Calculated properties

[LDA] trigonal Mo2S7SeSn2 [P3m1], +1% strain applied along the [11-20] axis: volume = 19.2 Å³/atom
[LDA] hcp Al [P63/mmc], started as hcp: transverse speed of sound in a polycrystal = 2.778 km/s, elastic Debye temperature = 370.7 K; vs experiment: Al (Fm-3m): transverse speed of sound = 3.08 km/s (polycrystal, 293 K), Debye temperature = 428 K (referred to 0 K)
[EAM (force field)] hexagonal Ti5Zr [P-6m2], uniaxial [11-20] strain of +3%, laterally clamped: energy relative to the unstrained cell = 6.849 meV/atom, uniaxial stress, positive in tension = 3.739 GPa
[PBEsol] monoclinic ordered Sc0.75Ga0.25N [C2/m]: lowest optical phonon at the zone centre (negative if imaginary) = 110.4 cm⁻¹
[SevenNet-l3i5 (machine-learned potential)] C15 Cr2Nb [Fd-3m], (001)-plane biaxial strain: +3%, cell clamped out of plane: energy relative to the unstrained cell = 35.38 meV/atom, mean in-plane stress, positive in tension = 12.68 GPa
[PBE] monoclinic O4RuTa [P21/c] (remark: doubtful): density of states within about 0.4 eV of the Fermi level = 0.485 states/eV per atom, spin polarisation near the Fermi level = -61.04 %
[PBEsol] Bi2Os2O7 [Fd-3m]: energy of formation = -1.13 eV/atom
[PET-OMAD-S (machine-learned potential)] SrHf2W2S6 [P4/mmm]: lowest optical phonon at the zone centre (negative if imaginary) = -78.05 cm⁻¹
[r2SCAN] Sc2InAl2N5 [Immm]: lattice constant a = 3.094 Å, lattice constant b = 4.439 Å, lattice constant c = 15.40 Å, density = 5.162 g/cm³, mean distance to the nearest neighbour = 2.122 Å, shortest distance from Sc to its first shell of neighbours = 2.130 Å
[r2SCAN+D3(BJ)] monoclinic Cl2Se3 [P21/c], -2.4% strain applied along the [100] axis: longest distance from Se to its first shell of neighbours = 2.511 Å, mean transverse strain = 0.508 %
[PET-OMat-S (machine-learned potential)] tetragonal TaAs (tantalum arsenide) [I41md], -0.8% (001) biaxial strain: energy relative to the unstrained cell = 2.142 meV/atom, mean in-plane stress, positive in tension = -2.509 GPa
[PBE] cubic LaMg3 [Fm-3m]: volume = 26.4 Å³/atom; vs experiment: volume = 26.29 Å³/atom (diffraction)
[PET-OMat-S (machine-learned potential)] cubic ordered Ge2.5Si0.5N4 [F-43m], +4.5% strain applied along the [111] axis: energy relative to the unstrained cell = 29.97 meV/atom, uniaxial stress, positive in tension = 20.80 GPa
[r2SCAN] trigonal ordered CdSe0.5Te0.5 [P3m1]: energy of formation = -0.64 eV/atom
[LDA] cubic Co7Ge6Ta4 [Im-3m]: density of states within about 0.4 eV of the Fermi level = 0.920 states/eV per atom, spin polarisation near the Fermi level = 8.59 %, largest spin moment on one atom = 0.328 μB
[PET-MAD-S 1.6 (machine-learned potential)] rutile-type zirconia, +1.2% (001) biaxial strain: volume = 13.1 Å³/atom; vs experiment: unstrained ZrO2 (P21/c): volume = 11.70 Å³/atom (diffraction)
[SevenNet-l3i5 (machine-learned potential)] hexagonal AgAuMg2Zn2 [P-6m2]: volume = 17.9 Å³/atom
[PBEsol] tetragonal Ca2O6RuZr [P4/mmm]: density of states within about 0.2 eV of the Fermi level = 0.351 states/eV per atom, spin polarisation near the Fermi level = -8.60 %, largest spin moment on one atom = 1.249 μB
[PBEsol] rhombohedral Mg2O8Pt3 [R-3m], +3% (10-10) biaxial strain: theoretical smallest direct gap = 1.706 eV
[PBE] trigonal Al3Pt2Ti [P-3m1]: theoretical band gap = 0.00 eV
[PBE0] cubic perovskite lead metastannate [Pm-3m]: theoretical smallest direct gap = 4.467 eV; vs experiment: PbSnO3 (Fd-3m): band gap = 2.8 eV (powder, UV-vis diffuse reflectance)
[PBE] orthorhombic ordered Ge0.5Si0.5O2 [Cmmm], uniaxial [010] strain of +3%, laterally clamped (remark: without LO-TO splitting): top optical phonon = 815 cm-1
[PBE] rhombohedral CoFe6Mn [R-3m]: density of states within about 0.2 eV of the Fermi level = 0.870 states/eV per atom, spin polarisation near the Fermi level = 36.77 %, largest spin moment on one atom = 2.420 μB
[r2SCANh] rhombohedral Co3IrSi4 [R3], -1% strain applied along the [0001] axis: theoretical band gap = 0.00 eV
[HSE06@PBE] 2H-tin disulfide [P-3m1], +1% (0001) biaxial strain: theoretical smallest direct gap = 2.258 eV; vs experiment: unstrained SnS2 (CdI2 type (C6), P-3m1): smallest direct gap = 2.88 eV (direct transition, optical absorption)
[PBEsol] hexagonal NiSe [P63/mmc]: density of states within about 0.2 eV of the Fermi level = 0.628 states/eV per atom, mean Fermi velocity = 4.183 10⁵ m/s
[LAK] rhombohedral WTe2 (tungsten ditelluride) [R3m]: theoretical smallest direct gap = 1.143 eV
[HSE06@PBE] trigonal ordered MoSe0.5Te1.5 [P3m1]: theoretical band gap = 1.02 eV
[r2SCAN+rVV10] monoclinic Y2Si2O7 (yttrium disilicate) [P21/m]: theoretical band gap = 5.93 eV
[GFN1-xTB (tight binding)] rhombohedral ordered Hf0.25Ti0.75N [R-3m], +1% strain applied along the [0001] axis: energy relative to the unstrained cell = 0.826 meV/atom, uniaxial stress, positive in tension = 2.819 GPa
[PBEsol] trigonal AlAs2Ga2Sb [P3m1], uniaxial [11-20] strain of +1.5%, laterally clamped (remark: without LO-TO splitting): top optical phonon = 325 cm-1
[PBEsol] CoZnSiO4 [Imma], +2% biaxial strain in the (100) plane: theoretical band gap = 0.52 eV